When NiThO3 (space group Pm-3m) is calculated with r²SCAN+U+rVV10, the largest atom-resolved magnetic moment is 1.55 Bohr magnetons, the magnetization is 0.00 T and the energy of the lowest non-ferromagnetic order relative to the ferromagnetic state is -262 meV per magnetic atom.

When GdLaN2 (space group R-3m, No. 166) is calculated with DFT-r2SCAN, the largest atom-resolved magnetic moment is 6.93 Bohr magnetons, the magnetization is 1.20 T and the energy of the lowest non-ferromagnetic order relative to the ferromagnetic state is 1 meV per magnetic atom.

We ran r²SCAN+rVV10 on Br6CrCs2Li (space group P-3m1, No. 164) and found that its largest atom-resolved magnetic moment is 2.84 Bohr magnetons, its magnetization is 0.00 T and its energy of the lowest non-ferromagnetic order relative to the ferromagnetic state is -2 meV per magnetic atom.

When chalcopyrite manganese germanium diphosphide is calculated with DFT-HSE06, the largest atom-resolved magnetic moment is 4.20 Bohr magnetons, the magnetization is 0.00 T and the energy of the lowest non-ferromagnetic order relative to the ferromagnetic state is -115 meV per magnetic atom.

We ran DFT-r2SCAN on O8Pt3V (space group P2/m, No. 10) and found that its largest atom-resolved magnetic moment is 0.81 Bohr magnetons, its magnetization is 0.00 T and its energy of the lowest non-ferromagnetic order relative to the ferromagnetic state is -18 meV per magnetic atom.

We ran r²SCAN+U on Ag3F7Ni2 (space group Amm2, No. 38) and found that its largest atom-resolved magnetic moment is 1.73 Bohr magnetons, its magnetization is 0.00 T and its energy of the lowest non-ferromagnetic order relative to the ferromagnetic state is -6.8 meV per magnetic atom.

When Zn4Ni2GeO8 (space group I4/mmm) is calculated with DFT-PBEsol, the largest atom-resolved magnetic moment is 1.34 Bohr magnetons, the magnetization is 0.00 T and the energy of the lowest non-ferromagnetic order relative to the ferromagnetic state is -300 meV per magnetic atom.

We ran r²SCAN+U on rubidium ferrite (space group P212121, No. 19) and found that its largest atom-resolved magnetic moment is 3.67 Bohr magnetons, its magnetization is 0.00 T and its energy of the lowest non-ferromagnetic order relative to the ferromagnetic state is -327 meV per magnetic atom. Experimentally, RbFeO2 (Pbca) has an ordered moment of 3.925 μB (for Fe, neutron powder diffraction).